Computed values

CaLaTi₂O₆ (space group Fm3̄m) by DFT-PBE -> mean atomic volume 12.1 Å³ per atom
BaSrTiHfO6 (space group I-4), +2% biaxial strain in the (110) plane, other dimensions held by PET-MAD-S 1.6 (machine-learned potential) -> strain-induced change in total energy 12.30 meV per atom, average in-plane stress (tensile positive) 6.757 GPa
rhombohedral KNbO3 (space group R3m), -1% uniaxial strain along [0001] by GW (G₀W₀@PBE) -> calculated minimum direct band gap 4.692 eV
CoPt5GeSi5 (space group Pm) by DFT-r2SCAN -> DOS within ~0.4 eV of EF 0.152 states/eV per atom
Ge7Si (space group Cmm2) by HSE03 -> calculated band gap Eg 0.43 eV
alpha-Li₂O, +2% biaxial strain parallel to (111), zero out-of-plane strain by PBE+D3(BJ) -> strain-induced change in total energy 4.138 meV per atom, average in-plane stress (tensile positive) 4.102 GPa
SrBa₂F₆ (space group P3̄m1), shear strain of +2.25% between the [0001] and [112̄0] directions by optB88-vdW (remark: doubtful: it includes the strain energy of another functional's geometry) -> strain-induced change in total energy 0.853 meV per atom
MoCd6 (space group Fm-3m) by TPSS -> maximum local spin moment 0.199 μB
FeRu (space group Pm3̄m) by MS2 -> DOS within ~0.2 eV of EF 0.983 states/eV per atom, mean Fermi velocity ⟨vF⟩ 4.892 10⁵ m/s, spin polarization ratio near the Fermi energy -19.01 %, maximum local spin moment 2.259 μB
InSb-I by DFT-r2SCAN -> isotropic shear modulus μ (Hill approximation) 22.15 GPa, VRH-averaged elastic modulus E 56.59 GPa, C11 62.16 GPa, C12 32.44 GPa, C44 28.96 GPa, νH 0.277; vs expt.: shear modulus 24.2 GPa (zincblende, isotropic polycrystal average), Young's modulus 61.9 GPa (zincblende, isotropic polycrystal average), C11 66.69 GPa (300 K, ultrasound), C12 36.5 GPa (cubic), C44 30 GPa (single crystal), Poisson's ratio 0.298 (isotropic average of measured elastic constants)
BaPbHf₂O₆ (space group Cm) by DFT-r2SCAN (remark: doubtful) -> direction-averaged hole mass mh (harmonic mean) 1.621 m_e
AgF (space group Pm-3m), +1% biaxial strain in the (001) plane by DFT-PBEsol -> lowest optical-branch frequency at the BZ center (negative for an imaginary mode) 143.0 cm^-1
hcp Tm (space group P63/mmc) by PET-OMat-S (machine-learned potential) -> mean atomic volume 30.4 Å³ per atom; vs expt.: volume 30.10 Å³/atom (diffraction)
BC8 C, +2.4% biaxial strain parallel to (110), zero out-of-plane strain by DFT-r2SCAN -> avg. NN distance rNN 1.460 Å, minimum first-shell coordination distance d_min of C 1.454 Å, maximum first-shell C–neighbour separation r_max 1.672 Å
As₂Te₃, 2D form by DFT-PBE -> valence band maximum below the vacuum level 4.78 eV
ordered Ta₀.₄Nb₀.₆P (space group R3̄m) by DFT-PBE -> formation energy from the elements -0.57 eV per atom
HfCo₄Al₈ (space group I4/mmm), under biaxial strain of +4.5% in the (110) plane by DFT-PBEsol -> DOS within ~0.4 eV of EF 0.631 states/eV per atom, strain-induced change in total energy 46.37 meV per atom, average in-plane stress (tensile positive) 11.44 GPa
hcp Cd, at a pressure of 2 GPa by DFT-PBEsol -> mean atomic volume 20.3 Å³ per atom; vs expt.: Cd (P63/mmc) at ambient pressure: volume 21.59 Å³/atom (diffraction)
ordered ThNBr₀.₅Cl₀.₅ (space group P2₁/m), under biaxial strain of -3% in the (001) plane by DFT-r2SCAN -> maximum first-shell Br–neighbour separation r_max 4.288 Å, strain component in the direction normal to (001) 2.047 %
Hf2SnSiO8 (space group I-4m2), -2.4% uniaxial strain along [110] by PET-OMAD-S (machine-learned potential) -> mean atomic volume 11.8 Å³ per atom
Sn3Pb3C4Ge2 (space group P3m1) by rev-vdW-DF2 -> DOS within ~0.4 eV of EF 0.224 states/eV per atom
YScInN₃ (space group P3m1), under biaxial strain of +3% in the (0001) plane by DFT-HSE06 -> calculated band gap Eg 2.31 eV
NaCl-type GaAs by revPBE+D3(BJ) -> DOS within ~0.2 eV of EF 0.538 states/eV per atom, mean Fermi velocity ⟨vF⟩ 9.497 10⁵ m/s
ZnS (space group P3m1) by DFT-PBEsol -> formation energy from the elements -0.81 eV per atom; vs expt.: ZnS (cubic, F-43m): formation enthalpy -205.2 kJ/mol (298 K)